ZrIr (space group No. 63) | r2SCAN (remark: −2.89 eV on another face) | adsorption energy E_ads of S at the r2SCAN level -2.66 eV
LaNi4Cu (space group No. 65) | PBEsol | average volume per atom 13.9 Å3/atom
Hf3TaN (space group Pm-3m) | r2SCAN | magnetic moment 0.00 μ_B/atom
Y2PbS (space group No. 141), face: (0 0 1) | a learned potential, on slabs that it relaxed and DFT didn't | average surface energy of the equilibrium crystal shape from slabs relaxed with a machine-learned potential rather than DFT 0.73 J/m² | fractional contribution of the dominant facet family to the Wulff surface area, using MLFF-relaxed rather than DFT-relaxed slabs 68 % | equilibrium crystal shape (ECS) flatness (slabs relaxed by ML potential, not DFT) 1 | elongation of the equilibrium crystal shape from slabs relaxed with a machine-learned potential rather than DFT 1.08 | equilibrium morphology sphericity (slabs optimised by ML potential, not by DFT) 0.81 | Wulff area fraction of {001} from slabs relaxed with a machine-learned potential and not with DFT 31.6 %
rock-salt ZrN (space group Fm-3m), dilute Ca solute | r2SCAN | Ca solution enthalpy -1.99 eV | dissolution energy of calcium at saturation 0.13 eV | V(cell with one Ca solute) − V(pristine cell) 2.9 Å³
TmRu (space group Pm-3m) | r2SCAN (remark: 4f moments left out) | magnetic moment 0.00 μ_B/atom
Cu2Ga2TeS3 (space group No. 5) | r2SCAN (remark: no self-trapped carrier was found) | self-trapping energy for holes 0.00 eV
rhombohedral perovskite LaAlO3 | HSE06 | average volume per atom 10.8 Å3/atom; vs measured: volume 11.05 Å³/atom (diffraction)
La3CuSiS7 (10-11) (space group No. 173) | r2SCAN | E_surf 0.76 J/m²
In3Te2 (space group R-3m), (01-12) surface | r2SCAN+rVV10 | E_surf 0.44 J/m²
TaS (space group P-6m2) | r2SCAN | shear modulus μ 104 GPa | modulus of elasticity 269 GPa
Ga2AlAsTe3 (space group No. 9) | HSE06 | calculated band gap 1.41 eV
ScAuGe (space group P63mc) | r2SCAN | magnetic moment 0.00 μ_B/atom
K2MgZnF6 (space group P4/mmm) | HSE06 | calculated band gap 7.65 eV
Pt2Ga3 (space group P-3m1) | PBEsol | theoretical density 12.24 g/cm^3 | E_hull (compound itself excluded from the hull) 5 meV atom⁻¹ | density of states at the Fermi level 0.22 per eV per atom
Fe4Co5 (109) (space group No. 139) | r2SCAN | WF 4.90 eV
TaGe (space group Pnma) | r2SCAN | average volume per atom 17.7 Å3/atom
B20 RuGe | r2SCAN+rVV10 | theoretical density 10.19 g/cm^3 | E_hull (compound itself excluded from the hull) 3 meV atom⁻¹ | atomization energy per atom 5.66 eV atom⁻¹
PrRh2Zn4 (space group P42/mnm), (110) surface | r2SCAN | r2SCAN E_ads(H2, molecular) -0.38 eV
Sc3Pd4In (space group Im-3m), (110) surface, slab: large | the study of adsorption in BEEF-vdW (on RPBE's structures) | BEEF-vdW ensemble spread of the H* binding energy 0.07 eV | BEEF-vdW ensemble spread of the O* binding energy 0.32 eV | BEEF-vdW ensemble uncertainty in the adsorption energy difference between H and O 0.28 eV
Cu2CdSiSeS3 (space group No. 8) | r2SCAN | average volume per atom 19.8 Å3/atom
CdZn4TeSe4 (space group No. 44) | r2SCAN | incompressibility 58 GPa
MgBeSn2As4 (space group No. 82) | r2SCAN | average volume per atom 24.8 Å3/atom
D019 Fe3Sn (space group P63/mmc) | r2SCAN | magnetic moment 2.00 μ_B/atom; vs measured: saturation moment per atom 1.7 μB (single crystal, 2 K, SQUID magnetometry)
Hg7Cd8RuTe8S8 (space group No. 1) | r2SCAN+rVV10 | average volume per atom 29.0 Å3/atom
C14 HfFe2 | r2SCAN | average volume per atom 14.5 Å3/atom
Ti3AlC2 (space group P63/mmc), dilute F solute | r2SCAN | ΔH_sol(F on C site) -3.77 eV | C-site substitutional solution enthalpy of F at solute saturation 1.13 eV | F_C defect relaxation volume ΔV_rel 0.2 Å³
Ba2HoTaO6 (space group No. 87) | r2SCAN | average volume per atom 15.0 Å3/atom
Hg12Cd11VO24 (space group C2/m) | r2SCANh (remark: the magnetic order is undecided) | maximum on-site magnetic moment 1.52 μB | saturation magnetic polarisation J_s 0.03 T
Zr3SnO8 (space group No. 121) | r2SCAN | average volume per atom 11.4 Å3/atom
La5N4 (011) (space group No. 71) | r2SCAN | WF 2.38 eV
KNaTiO3 (space group No. 15) | r2SCAN | energy of the self-trapped electron level below the conduction band edge 1.94 eV | self-trapping energy of the electron polaron 0.82 eV | E_ST (electron localised on a metal or metalloid) 0.82 eV